Simulation summary

SCAN predicts that ordered SnHfS3.5Se0.5 [No. 156] has a hole mass (harmonic mean over directions) of 0.575 m_e. PBE+D3(BJ) gives InTe [P63/mmc] (+1.5% uniaxial strain along [11-20]) (remark: without LO-TO splitting) a top optical phonon of 201 cm-1. GGA-PBE gives LiBaAs [No. 187] (+2.4% isotropic strain within the (0001) plane) a lattice constant a of 4.659 Å, a lattice constant c of 4.588 Å, a density of 4.220 g/cm³, a mean distance to the nearest neighbour of 2.972 Å, a shortest distance from Ba to its first shell of neighbours of 3.535 Å and a longest distance from Ba to its first shell of neighbours of 3.535 Å. PET-OMat-S (machine-learned potential) gives Ge5C3 [No. 215] (+2% [001] uniaxial strain) (remark: without LO-TO splitting) a top optical phonon of 593 cm-1. GGA-PBEsol predicts that Mn3RhN [No. 221] (remark: doubtful) has a density of states within about 0.2 eV of the Fermi level of 1.293 states/eV per atom, a Drude plasma energy (mean over directions) of 5.116 eV and a resistivity times mean free path, ρλ (mean over directions) of 5.839 10⁻¹⁶ Ω m². GGA-PBE gives calcite-type vanadium(III) borate (-1% isotropic strain within the (0001) plane) a density of states within about 0.2 eV of the Fermi level of 0.419 states/eV per atom, a spin polarisation near the Fermi level of 100 %, a largest spin moment on one atom of 1.585 μB, an energy relative to the unstrained cell of 2.322 meV/atom and a mean in-plane stress, positive in tension of -4.061 GPa. optB88-vdW predicts that anatase TiO2 [I41/amd] has a volume of 12 Å³/atom. When it is measured, the volume is 11.35 Å³/atom (298 K, diffraction). MACE-MPA-0 (machine-learned potential) gives SnSiC2 [P3m1] (-1.2% biaxial strain in the (0001) plane) a volume of 13 Å³/atom. GGA-PBEsol gives Zn2ScAl3O8 [Cm] a mean electron mass of 0.33 m_e. GGA-PBEsol predicts that C54 titanium disilicide has a longest distance from Ti to its first shell of neighbours of 2.750 Å. HSE06@PBE gives NaLiB2F8 [Amm2] (-0.5% biaxial strain in the (010) plane) a calculated band gap of 10.5 eV. DFT-LDA gives HgZnTe2 [R3m] (on the lattice of CdZnTe2) (remark: doubtful) a shear modulus (Hill average) of 18.04 GPa, a Young's modulus (Hill average) of 48.42 GPa, an elastic constant C11 of 77.62 GPa, an elastic constant C12 of 39.33 GPa, an elastic constant C13 of 34.73 GPa and an elastic constant C33 of 87.24 GPa. GGA-PBE gives bcc nickel a density of 8.879 g/cm³, a mean distance to the nearest neighbour of 2.425 Å, a lattice constant a of 2.800 Å and a mean distance from the Ni site to its 8 nearest neighbours of 2.425 Å. Experimentally, Ni (bcc, Im-3m) has a = 2.82 Å (film, for GaAs(001), epitaxial on GaAs(001), grown at 170 K). Experimentally, Ni (cubic, Fm-3m) has a density of 8.9 g/cm³ (293 K). PBE+D4 predicts that Al2PAs [P-4m2] has a bulk modulus of 81 GPa. PBE+D3(BJ) gives Se5O [No. 5] a volume of 23 Å³/atom. GGA-PBEsol predicts that zinc tetraphosphide (ZnP4) [No. 92] (-2.4% [100] uniaxial strain) has a volume of 18 Å³/atom. GGA-PBE gives Y2NiB10 [No. 55] an energy of formation of -0.5 eV/atom. GGA-PBEsol gives TaNb2C3 [No. 187] (-1.2% isotropic strain within the (0001) plane) a lattice constant a of 3.641 Å, a lattice constant c of 13.22 Å, a density of 8.812 g/cm³, a mean distance to the nearest neighbour of 2.102 Å, a shortest distance from Nb to its first shell of neighbours of 2.102 Å and a longest distance from Nb to its first shell of neighbours of 2.212 Å. rSCAN gives CsCl-type caesium bromide [No. 221] an energy of formation of -2.1 eV/atom. Experiment gives it a formation enthalpy of -405.8 kJ/mol (298 K). GGA-PBE predicts that LaZrC4 [No. 12] has a density of states at the Fermi level of 0.270 states/eV per atom. GGA-PBEsol gives body-centered cubic molybdenum an elastic constant C44 of 108.3 GPa, a Poisson's ratio (Hill average) of 0.303, a longitudinal speed of sound in a polycrystal of 6.585 km/s, a transverse speed of sound in a polycrystal of 3.501 km/s and an elastic Debye temperature of 469.2 K. Experiment gives it a C44 of 109.2 GPa (bcc, 298 K), a Poisson's ratio of 0.32 (isotropic), a longitudinal speed of sound of 6250 m/s (298 K), a transverse speed of sound of 3.41 km/s (bcc, at 2.25 MHz) and a Debye temperature of 459 K. GGA-PBEsol predicts that Mn2Fe3 [No. 69] has a volume of 11 Å³/atom. DFT-LDA gives Cu4Al3 [No. 12] (-2% isotropic strain within the (001) plane) a density of states within about 0.2 eV of the Fermi level of 0.251 states/eV per atom. GGA-PBE gives AlAg [No. 221] a density of states within about 0.2 eV of the Fermi level of 0.443 states/eV per atom and a mean Fermi velocity of 9.149 10⁵ m/s.